Relaxed structures from a DFT study of interstitial Pt in HfS2 (P-3m1)

They can include metastable forms and reference structures, such as a clean host or a free molecule. Learned potentials proposed many of the starting structures, and made any amorphous part.

A periodic cell (Hf18PtS36, charge +3, atomic moments summing to 0.8 μB), relaxed in r2SCAN+rVV10 with forces of up to 0.13 eV/Å left:
55
Lattice="10.8913 0 0 5.4457 9.4321 0 0 0 11.7602" pbc="T T T"
Hf 9.081 3.102 0.028
Hf 7.32 6.214 0.009
Hf 9.158 9.396 0.013
Hf 12.733 9.421 0.025
Hf 1.93 3.097 0.051
Hf 5.509 3.102 0.126
Hf 3.712 6.198 0.056
Hf 10.952 6.232 0.07
S 7.283 8.357 1.422
S 10.944 1.947 1.496
S 3.682 2.019 1.498
S 7.337 2.029 1.506
S 5.522 5.219 1.504
S 9.112 5.184 1.461
S 12.789 5.185 1.482
S 10.951 8.35 1.461
S 14.68 8.407 1.499
Pt 5.463 9.42 2.933
S 1.69 1.002 4.368
S 5.419 1.059 4.404
S 9.087 1.051 4.444
S 3.581 4.225 4.385
S 7.256 4.225 4.405
S 10.847 4.191 4.363
S 9.032 7.38 4.361
S 12.688 7.39 4.365
S 5.426 7.46 4.37
Hf 10.863 6.308 5.74
Hf 5.418 3.176 5.796
Hf 12.658 3.211 5.81
Hf 7.288 6.305 5.839
Hf 14.438 6.313 5.815
Hf 9.084 9.42 5.842
Hf 7.211 0.011 5.853
Hf 9.049 3.194 5.857
Hf 10.842 0.033 6.096
S 3.557 2.112 7.193
S 7.228 2.118 7.249
S 5.404 5.318 7.189
S 12.655 5.269 7.23
S 10.855 8.373 7.247
S 10.877 2.172 7.331
S 9.074 5.285 7.254
S 7.273 8.391 7.318
S 14.446 8.37 7.329
S 1.923 1.039 10.297
S 9.098 1.018 10.308
S 5.492 7.236 10.294
S 5.515 1.036 10.381
S 3.714 4.14 10.397
S 7.297 4.123 10.371
S 10.964 4.09 10.437
S 9.141 7.289 10.377
S 12.812 7.298 10.434
Hf 5.528 9.375 11.529
